First-principles data

Tc₂NiAgO₈ [C2/m, no. 12] | HSE06 | computed band gap 0.00 eV
Ga₂RbCsBr₈ [R3̄, no. 148] | r2SCAN+rVV10 | computed band gap 4.18 eV
CaRb₆Cl₈ [R3̄, no. 148] | HSE06 | computed band gap 6.22 eV
RbMnTiSe3 [P21/m] | HSE06 | computed band gap 1.62 eV
La6SeBr8 [R-3] | HSE06 | computed band gap 0.00 eV
hcp Os | r²SCAN | computed band gap 0.00 eV [measured: band gap = 0 eV (a metal, no gap)]
Al₂Te₃ [Cc, no. 9] | HSE06 | computed band gap 2.08 eV [measured: Al2Te3 (hexagonal, P63mc): band gap = 2.3 eV]
CrTbO₄ [I4₁22, no. 98] | r2SCAN+U (remark: 4f levels left out) | computed band gap 0.39 eV